Simulation summary

| compound | symmetry | system | method | remark | result | lab value |
|---|---|---|---|---|---|---|
| B2AsSb | P-4m2 | - | MACE-MPA-0 (machine-learned potential) | - | volume per atom 16 Å³/atom | - |
| Zr2CAl MAX phase | - | - | SCAN | - | average DOS within approximately ±0.2 eV of the Fermi level 0.307 states/eV per atom | - |
| ZnTe | R3m | - | DFT (PBE) | - | E − EWZ -4.43 meV atom⁻¹ | - |
| MoSi2C3 | P3m1 | - | PET-MAD-S 1.6 (machine-learned potential) | - | bulk modulus B0 210 GPa | - |
| YCr5Fe7 | Imm2 | under biaxial strain of -2% in the (001) plane | rSCAN | doubtful | total magnetic moment per atom 0.7 Bohr magnetons per atom | - |
| ordered Zr0.75Hf0.25O2 | I-42m | - | DFT (PBE) | doubtful: it includes the strain energy of another functional's geometry | formation energy -3.4 eV atom⁻¹ | - |
| Ti3V2S2Se8 | P3m1 | cell parameters taken from Zr3V2S2Se8 | PBE+D3(BJ) | - | total magnetic moment per atom 0.1 Bohr magnetons per atom | - |
| CuCo3 | R-3m | - | PET-OMat-S (machine-learned potential) | - | Voigt–Reuss–Hill shear modulus 80.88 GPa; Young's modulus (Voigt–Reuss–Hill average) 210.4 GPa; C11 321.2 GPa; C12 125.8 GPa; C13 91.13 GPa; C33 326.4 GPa | - |
| 4H-SiC | P63mc | +1% biaxial strain in the (0001) plane | SCAN | - | CBM effective mass 0.34 m₀ | unstrained SiC (4H, P63mc): electron mass = 0.36 m_e (300 K) |
| Ag4AuCuSn2 | Amm2 | on the lattice of Ni4AuCuSn2 | DFT (r2SCAN) | - | average DOS within approximately ±0.2 eV of the Fermi level 0.216 states/eV per atom | - |
| Sb2Se3 | - | 2D sheet | DFT (PBEsol) | - | average nearest-neighbor distance ⟨dNN⟩ 2.815 Å; thickness d from the bottommost to the topmost atom 6.842 Å; a 3.989 Å; average Se-site bond length (first coordination sphere) 2.871 Å | - |
| HfMoN2 | P-6m2 | - | DFT (PBE) | - | average DOS within approximately ±0.2 eV of the Fermi level 0.275 states/eV per atom; average electron speed at the Fermi level 2.480 10⁵ m/s; Voigt–Reuss–Hill shear modulus 180.5 GPa; Young's modulus (Voigt–Reuss–Hill average) 447.6 GPa; C11 511.8 GPa; C12 169.2 GPa | - |
| Ti2PtZn | P4/mmm | - | AM05 | - | average DOS within approximately ±0.2 eV of the Fermi level 0.979 states/eV per atom; average electron speed at the Fermi level 2.940 10⁵ m/s | - |
| CsTlPtCl3Br3 | R3m | - | DFT (r2SCAN) | - | lowest q = 0 optical phonon frequency ν_opt (minus sign if imaginary) 20.65 cm^-1 | - |
| ordered PbS0.5Se0.5 | R-3m | - | PW91 | - | theoretical band gap 0.6 eV | PbS0.5Se0.5 (alloy, Fm-3m): band gap = 0.33 eV (300 K) |
| La2MnO4 | P42/ncm | - | PBE+U | - | total magnetic moment per atom 0.0 Bohr magnetons per atom | - |